Simulation summary

rutile VO2 (space group P4_2/mnm), (100) surface plane, 11.3 Å film by PBE → workfunction 5.63 eV [observed: VO2 (P21/c): work function = 4.81 eV]
hafnium tungsten telluride HfWTe8 (space group P422), (100) surface plane, 19.4 Å film by PBE → near-Fermi-level density of states (DOS, window half-width ≈ 0.2 eV) 0.500 states/eV per atom
bismuth niobium carbide BiNbC2 (space group R3m), two-dimensional crystal, 3 layers by PBE → calculated energy band gap 0.00 eV
zirconium cobalt germanide ZrCo6Ge6 (space group P6/mmm), (10-11) surface plane, 3.8 Å film by r2SCAN → workfunction 4.69 eV
chalcopyrite CuGaTe2 by PBEsol → ΔEf -0.25 eV per atom [observed: formation enthalpy = -168.2 kJ/mol, or -0.4358 eV/atom]
B2 LaZn by PBE → volume 26.6 Å^3/atom [observed: volume = 26.37 Å³/atom (diffraction)]
vanadium molybdenum oxide VMoO5 (space group P4/n), two-dimensional crystal, 2 layers by HSE06 (remark: doubtful: this k-mesh is coarse for a metal) → IP 7.90 eV
Ga3AlP2As2 (space group Cm), (010) surface, 9.8 Å film by HSE06@PBE → electron affinity 4.14 eV
As4S3Se3 (space group Cm) by PBE0@PBE → calculated lowest direct bandgap 2.010 eV
titanium hafnium tin sulfide Ti2HfSnS8 (space group C222) by PBEsol (remark: doubtful: it includes the strain energy of another functional's geometry) → ΔEf -0.99 eV per atom
FeCo2Pt intermetallic (space group C2/m) by LDA → volume 11.6 Å^3/atom
3R-ZrCl2 (space group R3m), sheet, 3 layers by LDA (remark: doubtful) → electron affinity 3.33 eV